First-principles data

formula, symmetry, system, theory, remark, result, experimental value
Sn₃S₄Se₂, Cm, "nanosheet, 2 ML", PBE+D3(BJ), doubtful, ionization energy 5.98 eV, -
HfSn3O8, Cmmm, -, r²SCAN, -, unit-cell edge length a 6.753 Å; unit-cell edge length b 6.774 Å; unit-cell parameter c 6.418 Å, -
L11 PtCo, -, -, MEAM (force field), -, average volume per atom 13.6 Å3/atom, PtCo (P4/mmm): volume = 13.34 Å³/atom (diffraction)
SnMg₄SiO₈, F4̄3m, -, r2SCAN+D3(BJ)-ATM, -, average volume per atom 10.3 Å3/atom, -
Ga3N2As, Imm2, "(100) surface, 5.1 Å film", LDA, doubtful: it includes the strain energy of another functional's geometry, surface energy per unit area 1.21 J/m², -
zinc blende gallium arsenide, -, "germanium-for-gallium substitution (Ge_Ga), with 3.7% germanium", PBEsol, -, calculated energy gap between occupied and unoccupied states 0.000 eV, -
Lu₂Y₂SO₅, C2, -, r²SCAN, doubtful, hole effective mass (harmonic mean over directions) 1.491 m0, -
Sn₂AgLi₂, I4₁/amd, -, PBE+D3, -, average volume per atom 20.7 Å3/atom, -